DFT results

RbAlO<sub>2</sub> (Fd-3m) by GGA-PBEsol => unit cell dimension a 8.049 Å, mass density 3.679 g/cm3, nearest-neighbor distance averaged over all atoms 2.141 Å; vs observed: a = 7.91 Å (diffraction)
TaCr<sub>3</sub>Si<sub>4</sub> (R3), +2% uniaxial strain along [0001] by GGA-PBEsol => near-Fermi-level density of states (DOS, window half-width ≈ 0.2 eV) 0.897 states/eV per atom, strain energy per atom 4.580 meV atom⁻¹, longitudinal stress in uniaxial tension (+) or compression (−) 5.761 GPa
tetragonal perovskite BaTiO<sub>3</sub> by rev-vdW-DF2 => directionally averaged hole effective mass (harmonic mean) 1.176 m_0
In<sub>2</sub>ScN<sub>3</sub> (Cmc2<sub>1</sub>) by GGA-PBE => calculated bandgap 1.59 eV